Simulation summary

| compound | space group | system | experimental value | functional | remark | result |
|---|---|---|---|---|---|---|
| NbSn2 | Fddd | (001) plane strained biaxially by +1.6% | unstrained NbSn2 (Fddd): volume 22.12 Å³/atom (diffraction) | r²SCAN | - | volume 23.0 Å³/atom |
| Y5Ti3N8 | R-3m | - | - | HSE06 | doubtful: it includes the strain energy of another functional's geometry | formation energy -1.69 eV/atom |
| C13H6S12 | P-1 | P = 0.5 GPa | - | HSE06+D3 | - | calculated band gap 1.72 eV |
| TiNb3Co7Ni | R3m | - | - | PET-OMat-S (machine-learned potential) | - | elastic constant C44 100.6 GPa; Poisson's ratio (Hill average) 0.265; longitudinal speed of sound in a polycrystal 6.204 km/s; transverse speed of sound in a polycrystal 3.508 km/s; elastic Debye temperature 499.3 K |
| ordered HfIrCoIn0.5Ga0.5 | P-4m2 | ordered P-4m2 structure with 33% unlike-atom pairs | - | r²SCAN | doubtful: it includes the strain energy of another functional's geometry | energy relative to the P-4m2 order with 100% unlike pairs 173.9 meV/atom |
| Y6LuGaO | F-43m | - | - | r²SCAN | - | formation energy -0.77 eV/atom |
| Li4SrAs2 | R-3m | - | - | HSE06 | - | calculated smallest direct gap 2.125 eV |
| Cd7Se6Te | R3m | - | - | r²SCAN | - | calculated smallest direct gap 0.407 eV |
| AgAlSiSe4 | I-4 | - | - | SevenNet-0 (machine-learned potential) | without LO-TO splitting | highest zone-center phonon 371 cm-1 |
| Sc4RuPd2Zn | R-3m | - | - | LDA | - | volume 16.6 Å³/atom |
| La2Ni4Sb2CN | C2/m | +0.75% uniaxial strain along [010] | - | PET-OMAD-S (machine-learned potential) | - | volume 16.3 Å³/atom |
| B3NAs2 | P3m1 | - | - | MS1 | - | calculated band gap 0.00 eV |
| Ni7Al | I4/mmm | - | - | SevenNet-l3i5 (machine-learned potential) | - | elastic constant C44 111.0 GPa; Poisson's ratio (Hill average) 0.332; longitudinal speed of sound in a polycrystal 5.944 km/s; transverse speed of sound in a polycrystal 2.979 km/s; elastic Debye temperature 447.6 K |
| 1T-HfS2 | P-3m1 | +2% uniaxial strain along [0001], other dimensions held | - | HSE06+D3 | - | mean distance to the nearest neighbour 2.533 Å; shortest distance from S to its first shell of neighbours 2.533 Å; longest distance from S to its first shell of neighbours 2.533 Å |
| Mn2RuGaN | P4/mmm | - | - | r²SCAN | - | density of states within about 0.2 eV of the Fermi level 0.742 states/eV per atom; spin polarisation near the Fermi level -21.47 %; largest spin moment on one atom 3.360 μB |
| Ba6Zn2HgIn3 | Immm | - | - | rev-vdW-DF2 | - | density of states within about 0.4 eV of the Fermi level 0.759 states/eV per atom |
| MgZrZn | P4/nmm | - | - | SOGGA11 | - | volume 20.8 Å³/atom |
| CdMg4Se3Te2 | Cm | - | - | MACE-MPA-0 (machine-learned potential) | - | volume 30.3 Å³/atom |
| Mg2C3 | Pnnm | - | - | r2SCAN+rVV10 | - | electron effective mass 0.46 m_e |
| GeSe2 | Pbcn | - | - | PBEsol | - | density of states within about 0.4 eV of the Fermi level 0.166 states/eV per atom |
| Si5S6 | C2/m | uniaxial strain ∥ [100]: +1.6%, transverse dimensions constant | - | PBEsol | - | density of states within about 0.4 eV of the Fermi level 0.292 states/eV per atom; energy relative to the unstrained cell 1.605 meV/atom; uniaxial stress, positive in tension 1.897 GPa |
| Ir7Hg | Fm-3m | - | - | vdW-DF-cx | - | volume 14.7 Å³/atom |
| CaPdIn6 | P4/mmm | - | - | HSE06 | - | calculated band gap 0.00 eV |
| ordered Cd0.5Hg0.5S0.5Se0.5 | Ima2 | (001) plane strained biaxially by +2% | - | r²SCAN | - | lattice constant a 8.710 Å; lattice constant b 8.700 Å; lattice constant c 11.71 Å; density 6.347 g/cm³; mean distance to the nearest neighbour 2.597 Å; shortest distance from Hg to its first shell of neighbours 2.590 Å |
| Al4W5 | P-3m1 | - | - | PET-OMAD-S (machine-learned potential) | doubtful: the cell is unstable against strain in DFT | elastic constant C11 302.8 GPa; elastic constant C12 189.9 GPa; elastic constant C13 97.00 GPa; elastic constant C33 402.0 GPa; elastic constant C44 -163.6 GPa |
| FePt2Ag | P4/mmm | - | - | PBEsol+SOC | - | density of states within about 0.2 eV of the Fermi level 0.681 states/eV per atom; largest spin moment on one atom 2.877 μB; largest orbital moment on one atom, in size 0.056 μB |
| CaLa2Ag6 | P6/mmm | - | - | r²SCAN | - | density of states within about 0.2 eV of the Fermi level 0.726 states/eV per atom |
| Ti6InSn | Pmm2 | - | - | r²SCAN | - | density of states within about 0.2 eV of the Fermi level 0.949 states/eV per atom |
| anatase TiO2 | - | -1.5% uniaxial deformation along [100] | unstrained TiO2 (anatase, I41/amd): smallest direct gap 3.98 eV (experiment quoted from earlier work) | HSE06 | - | calculated smallest direct gap 4.094 eV; median energy of the optical transitions 8.097 eV; energy relative to the unstrained cell 2.079 meV/atom; uniaxial stress, positive in tension -3.792 GPa |
| LiLuO2 | I4_1/amd | - | - | HSE06 | - | calculated smallest direct gap 5.927 eV |
| Mn3Si | Pm-3n | - | - | HSE06 | - | magnetic moment 3.00 μB/atom |
| MoAsP | Pca21 | -1% biaxial strain in the (001) plane | - | PBEsol | - | volume 15.3 Å³/atom |